Simulation summary

Task: estimate the HSE06 result for SrHg2Sn2 [P21/m].
Answer: volume 28.6 Å³/atom

Task: estimate the r2SCAN result for Al2InAs3 [Cmc21] (ε_[001] = -0.75%, uniaxial).
Answer: volume 24.4 Å³/atom

Q: What does r²SCAN+rVV10 give for CrNiF6 [R-3]?
A: The volume is 11.0 Å³/atom.

Q: What does r2SCAN give for In4Ga3P3As4 [R3m] (at 3 GPa)?
A: The volume is 23.9 Å³/atom.

Q: What does HSE06 give for NaCu2VS4 [P-42m] (ε_[110] = +2.4%, uniaxial)?
A: The volume is 25.7 Å³/atom.

Measurements on TiO (Fm-3m) find a volume of 9.89 Å³/atom (diffraction).
Task: estimate the PBEsol result for ε-TiO.
Answer: volume 10.1 Å³/atom

Task: estimate the PBEsol result for ScTiPd6 [P4/mmm] (under biaxial strain of +1% in the (001) plane).
Answer: volume 15.0 Å³/atom

Task: estimate the r2SCAN result for MgAgZn2Se4 [Fmm2].
Answer: volume 24.4 Å³/atom

Q: What does vdW-DF give for Zr2WSi2 [P4/mbm] (under biaxial strain of +2.4% in the (001) plane)?
A: The volume is 18.2 Å³/atom.

Task: estimate the PBEsol result for CrVF6 [R-3].
Answer: volume 11.9 Å³/atom

Task: estimate the PBEsol result for K2SI3Br3 [Fmm2] (under biaxial strain of +1.6% in the (001) plane).
Answer: volume 33.7 Å³/atom

Q: What does HSE06 give for ScZr2Ag3Al3 [Amm2]?
A: The volume is 18.8 Å³/atom.